Formula; Symmetry; System; Method; Remark; Result; expt.
hexagonal CoCu intermetallic; No. 187; -; MACE-MPA-0 (machine-learned potential); -; "G_Hill 64.50 GPa; Young's modulus E in the Hill approximation 169.5 GPa; ω_max(Γ) of the simulation cell 242.0 cm^-1; energy relative to the P63/mmc ordering -78.32 meV per atom"; -
hexagonal InGa₂As₃ (indium gallium arsenide); No. 186; in the unit cell of InGa₂Sb₃; PET-OMat-S+D3(BJ) (machine-learned potential); -; "G_Hill 25.29 GPa; Young's modulus E in the Hill approximation 51.47 GPa; second-order elastic constant C11 52.89 GPa; second-order elastic constant C12 3.90 GPa; second-order elastic constant C13 -4.18 GPa; second-order elastic constant C33 63.17 GPa"; -
NaAgO; P4/mmm; -; SevenNet-l3i5 (machine-learned potential); -; "G_Hill 27.28 GPa; Young's modulus E in the Hill approximation 69.81 GPa; second-order elastic constant C11 66.74 GPa; second-order elastic constant C12 30.28 GPa; second-order elastic constant C13 24.78 GPa; second-order elastic constant C33 241.3 GPa"; -
cubic RbSnBr₃ (rubidium tin bromide); No. 221; -; PET-OMat-S (machine-learned potential); -; "G_Hill 8.21 GPa; Young's modulus E in the Hill approximation 21.57 GPa; second-order elastic constant C11 44.59 GPa; second-order elastic constant C12 6.79 GPa; second-order elastic constant C44 4.33 GPa; ν (Hill average) 0.315"; -
rhombohedral Na₂Pb₆BiSbO₁₂; No. 148; -; SevenNet-l3i5 (machine-learned potential); -; "G_Hill 21.57 GPa; Young's modulus E in the Hill approximation 58.41 GPa; second-order elastic constant C11 88.10 GPa; second-order elastic constant C12 58.05 GPa; second-order elastic constant C13 41.61 GPa; second-order elastic constant C33 147.7 GPa"; -
fluorite-type PtSn₂; -; -; MACE-MPA-0 (machine-learned potential); -; "G_Hill 23.66 GPa; Young's modulus E in the Hill approximation 64.87 GPa; second-order elastic constant C11 132.1 GPa; second-order elastic constant C12 59.40 GPa; second-order elastic constant C44 17.63 GPa; ν (Hill average) 0.371"; -
tetragonal Ga₂AsBi; No. 115; -; PBE+D3(BJ); doubtful: the cell is unstable against strain in DFT; "G_Hill 24.54 GPa; Young's modulus E in the Hill approximation 63.34 GPa; second-order elastic constant C11 85.83 GPa; second-order elastic constant C12 28.35 GPa; second-order elastic constant C13 36.81 GPa; second-order elastic constant C33 78.29 GPa"; -
Si-III; -; -; DFT (PBE); -; "G_Hill 62.12 GPa; Young's modulus E in the Hill approximation 149.1 GPa; energy difference ΔE with respect to the C2/m phase 89.24 meV per atom; ν (Hill average) 0.200; empirical-model Hv 9.381 GPa; longitudinal sound velocity vl (polycrystalline) 8.118 km s⁻¹"; Si (Fd-3m): shear modulus 68.1 GPa (Voigt average of single-crystal constants), Young's modulus 160 GPa (298 K), Poisson's ratio 0.22 (polycrystal, polysilicon), Knoop hardness 1100 kgf/mm² (298 K), longitudinal speed of sound 9101 m/s
CuAlNBr; R3m; -; PET-OMat-S (machine-learned potential); -; "G_Hill 18.03 GPa; Young's modulus E in the Hill approximation 47.55 GPa; second-order elastic constant C11 115.9 GPa; second-order elastic constant C12 51.12 GPa; second-order elastic constant C13 13.94 GPa; second-order elastic constant C33 51.70 GPa"; -
trigonal Al₂NP; No. 156; -; vdW-DF; -; "G_Hill 60.82 GPa; Young's modulus E in the Hill approximation 151.9 GPa; second-order elastic constant C11 176.3 GPa; second-order elastic constant C12 61.62 GPa; second-order elastic constant C13 49.66 GPa; second-order elastic constant C33 237.9 GPa"; -
trigonal Mg₅HgS₃Te₃; No. 156; -; PET-MAD-S 1.6 (machine-learned potential); -; "G_Hill 16.20 GPa; Young's modulus E in the Hill approximation 43.24 GPa; second-order elastic constant C11 67.37 GPa; second-order elastic constant C12 33.14 GPa; second-order elastic constant C13 29.29 GPa; second-order elastic constant C33 74.22 GPa"; -
CuPt-ordered In₂PAs; No. 160; -; DFT-LDA; doubtful; "G_Hill 29.56 GPa; Young's modulus E in the Hill approximation 76.85 GPa; second-order elastic constant C11 109.3 GPa; second-order elastic constant C12 46.53 GPa; second-order elastic constant C13 36.64 GPa; second-order elastic constant C33 118.5 GPa"; -
orthorhombic CsSnClI₂; No. 47; -; PET-OMat-S (machine-learned potential); -; "G_Hill 5.30 GPa; Young's modulus E in the Hill approximation 14.23 GPa; ν (Hill average) 0.343; longitudinal sound velocity vl (polycrystalline) 2.331 km s⁻¹; transverse sound velocity vt of the polycrystalline aggregate 1.140 km s⁻¹; Debye temperature derived from elastic moduli 107.9 K"; -
zinc blende SiGe; -; -; GFN1-xTB (tight binding); -; "G_Hill 38.74 GPa; Young's modulus E in the Hill approximation 99.38 GPa; energy difference ΔE with respect to the P6̄m2 phase 1.70 meV per atom; ν (Hill average) 0.283; empirical-model Hv 5.849 GPa"; -
trigonal InGaAl₄N₆ (indium gallium aluminum nitride); No. 156; -; SevenNet-0 (machine-learned potential); -; "G_Hill 90.37 GPa; Young's modulus E in the Hill approximation 233.1 GPa; second-order elastic constant C11 311.2 GPa; second-order elastic constant C12 132.8 GPa; second-order elastic constant C13 109.5 GPa; second-order elastic constant C33 336.6 GPa"; -
orthorhombic Ti₃MoAl₈ intermetallic; No. 44; -; PET-OMat-S (machine-learned potential); -; "G_Hill 62.77 GPa; Young's modulus E in the Hill approximation 158.7 GPa; ν (Hill average) 0.264; longitudinal sound velocity vl (polycrystalline) 6.995 km s⁻¹; transverse sound velocity vt of the polycrystalline aggregate 3.959 km s⁻¹; Debye temperature derived from elastic moduli 523.1 K"; -
cubic HfZrNb₄ intermetallic; No. 216; -; PET-OMat-S (machine-learned potential); -; "G_Hill 20.28 GPa; Young's modulus E in the Hill approximation 57.98 GPa; second-order elastic constant C11 156.3 GPa; second-order elastic constant C12 127.5 GPa; second-order elastic constant C44 25.53 GPa; ν (Hill average) 0.429"; -
orthorhombic W₃Cr₃Ga₂ intermetallic; No. 25; -; PET-OMat-S (machine-learned potential); -; "G_Hill 103.9 GPa; Young's modulus E in the Hill approximation 266.3 GPa"; -
chalcopyrite AgAlS₂; No. 122; -; PET-OMAD-S (machine-learned potential); -; "G_Hill 18.58 GPa; Young's modulus E in the Hill approximation 51.29 GPa; second-order elastic constant C11 90.10 GPa; second-order elastic constant C12 65.94 GPa; second-order elastic constant C13 61.66 GPa; second-order elastic constant C33 84.57 GPa"; -
tetragonal TaCoNiSi₂ (tantalum cobalt nickel silicide); No. 119; -; PET-OMat-S (machine-learned potential); -; "G_Hill 85.04 GPa; Young's modulus E in the Hill approximation 223.4 GPa; second-order elastic constant C11 273.7 GPa; second-order elastic constant C12 166.2 GPa; second-order elastic constant C13 149.4 GPa; second-order elastic constant C33 318.9 GPa"; -
tetragonal Al₂PAs; No. 115; -; PET-OMAD-S+D3(BJ) (machine-learned potential); -; "G_Hill 38.17 GPa; Young's modulus E in the Hill approximation 98.73 GPa; second-order elastic constant C11 140.1 GPa; second-order elastic constant C12 36.69 GPa; second-order elastic constant C13 62.87 GPa; second-order elastic constant C33 111.5 GPa"; -
hexagonal MoSeTe; No. 187; -; SevenNet-0+D3(BJ) (machine-learned potential); -; "G_Hill 17.97 GPa; Young's modulus E in the Hill approximation 49.21 GPa; second-order elastic constant C11 129.5 GPa; second-order elastic constant C12 77.85 GPa; second-order elastic constant C13 28.69 GPa; second-order elastic constant C33 76.29 GPa"; -
orthorhombic MoTiS₄ (molybdenum titanium sulfide); No. 65; -; PET-OMAD-S (machine-learned potential); -; "G_Hill 38.47 GPa; Young's modulus E in the Hill approximation 102.6 GPa; ν (Hill average) 0.333; longitudinal sound velocity vl (polycrystalline) 6.120 km s⁻¹; transverse sound velocity vt of the polycrystalline aggregate 3.060 km s⁻¹; Debye temperature derived from elastic moduli 387.6 K"; -
Au; -; -; PET-OMAD-S (machine-learned potential); -; "G_Hill 17.57 GPa; Young's modulus E in the Hill approximation 50.86 GPa; second-order elastic constant C11 176.6 GPa; second-order elastic constant C12 152.9 GPa; second-order elastic constant C44 22.94 GPa"; shear modulus 28 GPa (fcc, 293 K), Young's modulus 79 GPa (annealed), C11 186 GPa (fcc), C12 164.5 GPa (single crystal), C44 45.4 GPa (single crystal, 0 K)